Computed values

CdGeBr6 [R3], on the lattice of CdSnBr6 / PBE0@PBE / computed band gap 3.0 eV
In₂CTe [R3m], under biaxial strain of +1% in the (0001) plane / MACE-MPA-0 (machine-learned potential) (remark: without LO-TO splitting) / highest zone-center phonon 453 cm⁻¹
Mg₂LaNi₉ intermetallic [R3̄m], +1% (0001) biaxial strain, out-of-plane dimension fixed / optB88-vdW (remark: doubtful) / magnetic moment 0.2 μB per atom
rutile germanium(IV) oxide [P4₂/mnm] / PBE / volume 10 Å³ per atom; vs experimental value: volume = 9.23 Å³/atom (diffraction)